Simulation summary

With r²SCAN+rVV10, we obtain for CsRbPt (space group P6₃/mmc, no. 194) a mean atomic volume of 34.1 A^3/atom.
Calculations on cadmium selenide (CdSe) (space group Fm3̄m, no. 225) with HSE06 yield an E_form of -0.60 eV/atom. In the lab, CdSe (α, P63mc) shows a formation enthalpy of -136.6 kJ/mol (298.15 K, emf).
With r2SCAN, we obtain for PtZn3 (space group Pm-3m) a density of 11.63 g/cm3, a formation energy with respect to competing phases of 46 meV/atom, an E_coh per atom of 2.92 eV/atom and a DOS at the Fermi level of 0.26 per eV per atom.
Calculations on 2H-niobium diselenide with r²SCAN+rVV10 (remark: the magnetic order is undecided) yield a magnetic moment of 0.29 μ_B/atom.
Calculations on the (2 2 1) ScB₄ surface (space group P4/mbm, no. 127) with r2SCAN yield an E_surf of 1.67 J/m².
Calculations on GaAsO4 (space group P-421m) with r2SCAN yield an elastic shear modulus of 125 GPa and an elastic modulus of 317 GPa.
With r²SCAN+rVV10, we obtain for the (10-11) surface of KTaTe2 (space group P63/mmc) an E_surf of 0.46 J/m².
With r2SCAN, we obtain for dimanganese arsenide (Mn₂As) (space group P4/nmm, no. 129) an E_form of -0.37 eV/atom.
With r2SCAN, we obtain for the (2 0 1) TiTaFe₄Al₂ surface (space group P4/mmm, no. 123) an E_surf of 2.56 J/m².
Calculations on the (1 0 0) Cu₂HgSiTe₂S₂ surface (space group C2, no. 5) with r2SCAN yield an E_surf of 0.26 J/m².
Calculations on MgZnO2 (space group P4/mmm) with HSE06 yield a calculated energy band gap of 3.49 eV. Experimentally, Mg0.5Zn0.5O (alloy) has a band gap of 4.5 eV (film, metastable solid solution).
Calculations on Sr₅Bi₂Te₂ (space group Cmcm, no. 63) with r²SCAN+rVV10 yield a density of 5.09 g/cm3, a formation energy with respect to competing phases of 88 meV/atom and an E_coh per atom of 3.66 eV/atom.
Calculations on Ac₂MgHfS₆ (space group P2₁/c, no. 14) with the Wannier-Mott model (on r²SCAN's masses and permittivity) (remark: by the Wannier-Mott model) yield a calculated exciton binding energy included in the optical gap of 0.13 eV.
With HSE06+D3, we obtain for Cu₂BeSnTe₄ (space group I4̄, no. 82) a calculated Eg (direct) of 1.20 eV, a calculated Eg (with SOC) of 0.67 eV, a density of 6.17 g/cm3 and a formation energy with respect to competing phases of -1 meV/atom.
With r²SCAN+rVV10, we obtain for Li₂MgSnSe₄ (space group P2₁, no. 4) a density of 3.85 g/cm3, a formation energy with respect to competing phases of 10 meV/atom and an E_coh per atom of 3.50 eV/atom. In experiments on Li2MgSnSe4 (orthorhombic), the density is 3.867 g/cm³ (calculated from X-ray cell).
Calculations on La₃SbTe₃ (space group R3c, no. 161) with PBEsol yield a calculated Eg (direct) of 0.53 eV.
Calculations on Al2Ge2O7 (space group Fdd2) with HSE06 yield a calculated Eg (direct) of 5.43 eV.
With PBEsol, we obtain for Ti₂WPb (space group P4/nmm, no. 129) an E_form of 0.04 eV/atom.
Calculations on potassium metavanadate (KVO₃) (space group Cm, no. 8) with r2SCAN yield a calculated energy band gap of 1.43 eV. In the lab, KVO3 (Pbcm) shows a band gap of 3.1 eV (powder, 295 K, diffuse reflectance).
Calculations on chalcopyrite CuBSe2 (space group I-42d) with r²SCANh yield a mean atomic volume of 16.9 A^3/atom.
With r2SCAN, we obtain for the (3 3 2̄) V₃Mn₅Si₁₆ surface (space group C2/m, no. 12) an E_surf of 1.86 J/m².
With r2SCAN, we obtain for Hf₅CN₄ (space group R3̄m, no. 166) a magnetic moment of 0.00 μ_B/atom.
Calculations on Ti5CuSb3 (space group P63/mcm) with r2SCAN yield a bulk modulus of 129 GPa.
With r2SCAN, we obtain for Mn₄CoGe₃ (space group P3̄1m, no. 162) a maximum on-site magnetic moment of 3.47 μ_B, a magnetization of 1.53 T, a spin polarization ratio at the Fermi energy (absolute value) of 11 % and an energetic preference for ferromagnetism over the lowest-lying alternative ordering of 67 meV per magnetic atom.